Within PBEsol, a 2D form of Bi$_{2}$Te$_{2}$Se is found to have an electron affinity of 4.3 eV.

Within PET-MAD-S 1.6 (machine-learned potential), antifluorite Rb2S (Fm-3m) is found to have a volume of 39 Å³ per atom. As measured, it has a volume of 37.31 Å³/atom (diffraction).

Within PBEsol, CuPt-ordered Ga$_{2}$AsSb (at a pressure of 4.5 GPa) is found to have a calculated band gap of 0.0 eV. In experiments on GaAs0.5Sb0.5 (alloy, F-43m) at ambient pressure, the band gap is 0.81 eV.

GaB$_{5}$N$_{5}$As (P3m1, trigonal) was studied in LDA, where its density of states within about 0.4 eV of the Fermi level equals 0.281 states/eV per atom.

CoNi2Si6 (P-3m1) was studied in PBE, where its formation energy equals -0.4 eV per atom.

wurtzite SiGe (P63mc) was studied in MS2 (remark: doubtful: it includes the strain energy of another functional's geometry), where its formation energy equals 0.1 eV per atom.

Within PBE+D3(BJ), Al$_{4}$PAs$_{3}$ (I$\bar{4}$2m, tetragonal) is found to have a calculated smallest direct gap of 1.545 eV.

Within TASK, Fe$_{2}$Ge$_{3}$ (P$\bar{4}$c2, tetragonal) (keeping the Ru$_{2}$Ge$_{3}$ lattice) is found to have a magnetic moment of 0.9 μB per atom.

Within PBE, CuSmBiO4 (No. 107) (uniaxially strained by +2.4% along [100], zero transverse strain) is found to have a mean distance to the nearest neighbour of 2.177 Å, a shortest distance from Cu to its first shell of neighbours of 1.972 Å and a longest distance from Cu to its first shell of neighbours of 2.018 Å.

Within GFN1-xTB (tight binding), SnSi$_{5}$Ge$_{6}$ (Pmm2, orthorhombic) is found to have a lowest optical phonon at the zone centre (negative if imaginary) of 42.18 cm⁻¹.

Within r2SCAN, CuGaSe2 (P4/mmm) is found to have a density of states within about 0.2 eV of the Fermi level of 0.372 states/eV per atom and a mean Fermi velocity of 7.713 10⁵ m/s.

Within GW (G0W0@LDA), wurtzite gallium nitride is found to have a calculated band gap of 3.5 eV. Experimentally, it has a band gap of 3.4 eV (bulk).

Within HSE06, Ga$_{4}$P$_{2}$AsSb (Pmm2, orthorhombic) is found to have a calculated band gap of 1.3 eV.

Within PBE+D3(BJ), a 2D form of Hg$_{2}$Ga$_{2}$SSe$_{3}$ (remark: doubtful) is found to have a work function of 6.0 eV.

RbAgAu$_{6}$S$_{4}$ (Cm, monoclinic) (+2% uniaxial strain parallel to [010]) was studied in LDA, where its calculated band gap equals 0.7 eV.

CoAl$_{2}$ (Cmmm, orthorhombic) (at a pressure of 5 GPa) was studied in r2SCAN, where its volume equals 12 Å³ per atom.

Within rev-vdW-DF2, Sn$_{2}$SSe (Pmn2$_{1}$, orthorhombic) is found to have a calculated smallest direct gap of 0.830 eV.

Within PET-MAD-S 1.6 (machine-learned potential), V9Zr (P-6m2) is found to have a formation energy of 0.3 eV per atom.

Within PBEsol, rock-salt vanadium nitride (Fm$\bar{3}$m, cubic) is found to have a density of states within about 0.2 eV of the Fermi level of 0.824 states/eV per atom, a shear modulus (Hill average) of 172.8 GPa, a Young's modulus (Hill average) of 444.1 GPa, an elastic constant C12 of 170.5 GPa, an elastic constant C44 of 130.2 GPa and a Poisson's ratio (Hill average) of 0.285. Measurements on it find a shear modulus of 142 GPa (NaCl type) and a Young's modulus of 357 GPa (NaCl type). Measurements on VN (Fm-3m) find a C12 of 135 GPa (film, line-focus acoustic microscopy), a C44 of 133 GPa (film, line-focus acoustic microscopy) and a Poisson's ratio of 0.256 (film, VRH average of measured elastic constants).

Within PBE, InBi (P63/mmc) is found to have a volume of 32 Å³ per atom. In experiments on InBi (P4/nmm), the volume is 29.88 Å³/atom (diffraction).

rock-salt yttrium antimonide (Fm$\bar{3}$m, cubic) was studied in optB86b-vdW, where its density of states within about 0.2 eV of the Fermi level equals 0.144 states/eV per atom, its shear modulus (Hill average) equals 37.08 GPa, its Young's modulus (Hill average) equals 93.18 GPa, its elastic constant C11 equals 159.3 GPa, its elastic constant C12 equals 15.99 GPa and its elastic constant C44 equals 23.06 GPa.

TaNbGa6 (P4/mmm) (+1.5% biaxial strain in the (001) plane) was studied in r2SCAN, where its strain normal to the (001) plane equals -0.656 %.

Within PBE, Fe$_{8}$Co$_{7}$Pd (P4/mmm, tetragonal) is found to have a formation energy of -0.1 eV per atom.

Within PBE, SnS (tin monosulfide) (P$\bar{6}$m2, hexagonal) is found to have a density of states within about 0.2 eV of the Fermi level of 0.214 states/eV per atom and a mean Fermi velocity of 6.660 10⁵ m/s.